Computed values

MACE-MPA-0 (machine-learned potential) predicts that HfZrTi2S8 in No. 35 has a mean atomic volume of 21.3 Å³ per atom.
PBE+U gives Mn3CoTi2O8 in No. 24 a mean atomic volume of 11.9 Å³ per atom.
GGA-PBE gives ScGaAl2N4 in No. 99 (-2% uniaxial deformation along [100]) a mean atomic volume of 9.6 Å³ per atom.
MACE-MPA-0 (machine-learned potential) gives Ca2Au2Pb in P4/mbm (+2% uniaxial strain along [110]) a mean atomic volume of 25.9 Å³ per atom. Experimentally, unstrained Ca2Au2Pb (P4/mbm) has a volume of 24.72 Å³/atom (293 K, diffraction).
MACE-MPA-0 (machine-learned potential) gives CaHgBi in No. 189 a mean atomic volume of 30.9 Å³ per atom.
GGA-PBEsol predicts that double perovskite Cs2AgInBr6 in No. 225 has a mean atomic volume of 32.5 Å³ per atom.
vdW-DF-C09 gives Sb10Te3 in No. 166 a mean atomic volume of 31.5 Å³ per atom. Experimentally, it has a volume of 30.84 Å³/atom (293 K, diffraction).
MS2 predicts that Cd3SeTe2 in No. 156 has a mean atomic volume of 32.3 Å³ per atom.
RPBE gives IrCoAgAl in No. 216 a mean atomic volume of 14.7 Å³ per atom.
vdW-DF gives Cu3In in No. 164 a mean atomic volume of 16.3 Å³ per atom.
SevenNet-l3i5 (machine-learned potential) predicts that epsilon-TiH2 in No. 139 has a mean atomic volume of 7.2 Å³ per atom. As measured, it has a volume of 7.25 Å³/atom (diffraction).
PET-MAD-S 1.6 (machine-learned potential) predicts that ScTe in No. 194 (+3% uniaxial deformation along [0001]) has a mean atomic volume of 25.5 Å³ per atom. As measured, unstrained ScTe (P63/mmc) has a volume of 24.71 Å³/atom (293 K, diffraction).
MACE-MPA-0 (machine-learned potential) gives MgO a mean atomic volume of 9.6 Å³ per atom. Experiment gives it a volume of 9.34 Å³/atom (300 K, diffraction).
GGA-PBE gives bcc In a mean atomic volume of 27.7 Å³ per atom. When In (I4/mmm) is measured, the volume is 26.02 Å³/atom (diffraction).
PBE+D3(BJ) predicts that AlBN2 in No. 187 has a mean atomic volume of 12.2 Å³ per atom.
PET-MAD-S 1.6 (machine-learned potential) predicts that Na2WF4Cl2 in No. 123 (remark: doubtful: it relaxed to a cell whose proportions differ from the given one's by over 8%) has a mean atomic volume of 20.2 Å³ per atom.